[DFT-PBEsol] Al2Ni (P-3m1): density = 4.613 g/cm³, mean distance to the nearest neighbour = 2.452 Å, lattice constant a = 2.781 Å, lattice constant c = 6.056 Å, mean distance from the Ni site to its 12 nearest neighbours = 2.616 Å
[DFT-PBEsol] Fe2Co3Pt (Cmmm): volume = 12 Å³ per atom
[GW (G₀W₀@PBE)] LaAlO3 (I4/mcm): calculated band gap = 4.8 eV; vs experiment: LaAlO3 (R-3c): band gap 5.6 eV (single crystal, optical measurement)
[PET-OMat-S (machine-learned potential)] SnPtS4 (P2/m) (remark: doubtful: it includes the strain energy of another functional's geometry): formation energy = -0.4 eV per atom
[rev-vdW-DF2] B2NAs (P-6m2): volume = 13 Å³ per atom
[PBEsol+D3] Ba2Zn3As2O2 (I4/mmm): volume = 18 Å³ per atom
[DFT-PBE] wurtzite CdTe (P63mc), at 1.5 GPa: lattice constant a = 4.611 Å, lattice constant c = 7.569 Å, density = 5.720 g/cm³, mean distance to the nearest neighbour = 2.827 Å, shortest distance from Cd to its first shell of neighbours = 2.827 Å, longest distance from Cd to its first shell of neighbours = 2.832 Å; vs experiment: CdTe (wurtzite, P63mc) at ambient pressure: a = 4.57, c = 7.47 Å (298 K), density 5.9 g/cm³ (300 K)
[DFT (r2SCAN)] In6AlGaS8 (Amm2), +1.2% biaxial strain in the (010) plane: volume = 26 Å³ per atom